Computed values

Compound & Symmetry & Case & experiment & Method & Remark & Result \\
\hline
ordered Al$_{2}$S$_{2}$Te$_{0.5}$Se$_{0.5}$ & Cm, #8 & (100) in-plane biaxial strain of -1.5% & - & r2SCAN+D3(BJ) & - & mean atomic volume 22.2 Å^3/atom \\
VTl$_{2}$F$_{4}$ & I4/mmm, #139 & (001) in-plane biaxial strain of +1.6% & - & PET-OMat-S (machine-learned potential) & - & softest optical mode frequency at q = 0 (negative if unstable) 28.64 1/cm \\
Y$_{2}$Pt$_{3}$NiAl$_{2}$ & P3m1, #156 & - & - & r2SCAN+rVV10 & - & near-Fermi-level density of states (DOS, window half-width ≈ 0.2 eV) 0.538 states/eV per atom \\
Nb$_{4}$ZnC$_{2}$P & P$\bar{6}$m2, #187 & - & - & GGA-PBEsol & - & near-Fermi-level density of states (DOS, window half-width ≈ 0.2 eV) 0.312 states/eV per atom; shear modulus (VRH average) 125.0 GPa; Hill-averaged Young's modulus 308.4 GPa; elastic tensor component C$_{11}$ 363.4 GPa; elastic tensor component C$_{12}$ 104.4 GPa; elastic tensor component C$_{13}$ 127.5 GPa \\
MgSO4 & Pmn21 & - & MgSO4 (phase not stated): formation enthalpy = -2.208 eV/atom (298 K) & GGA-PBEsol & - & formation energy from the elements -2.05 eV atom⁻¹ \\
Nb$_{2}$AlC & Cm, #8 & - & - & LDA & - & near-Fermi-level density of states (DOS, window half-width ≈ 0.4 eV) 0.355 states/eV per atom \\
NaGaBr$_{3}$ & C2/m, #12 & - & - & r²SCAN & - & mean bond length between the Na site and its 9 nearest neighbours 3.517 Å \\
AgIn$_{5}$S$_{4}$Se$_{4}$ & P$\bar{4}$2m, #111 & - & - & GGA-PBEsol & doubtful: the gap is so narrow that the bands may be inverted & orientationally averaged effective hole mass (harmonic average) 0.897 m_0 \\
SrHfPt & P4/nmm, #129 & - & - & MS0 & - & near-Fermi-level density of states (DOS, window half-width ≈ 0.2 eV) 0.779 states/eV per atom \\
ordered Ba$_{0.5}$Ca$_{0.5}$MoO$_{4}$ & I$\bar{4}$, #82 & - & - & PBEsol+U & - & mean atomic volume 14.5 Å^3/atom \\
Mn$_{2}$CoSn & F$\bar{4}$3m, #216 & (111) in-plane biaxial strain of -1% & unstrained Mn2CoSn (F-43m): saturation moment per atom = 0.745 μB (polycrystal, 5 K, SQUID) & r²SCAN & doubtful: a reported test of magnetic order or of stability may not show what is said of it & magnetic moment 2.25 Bohr magnetons per atom \\
MoSn$_{3}$S$_{7}$Se & P3m1, #156 & - & - & PBEsol+DMFT & - & largest long-lived d-shell local moment in the paramagnetic state 0.742 μ_B; max. d-shell μ$_{inst}$ 1.995 μ_B; quasiparticle mass enhancement 1/Z 1.643 \\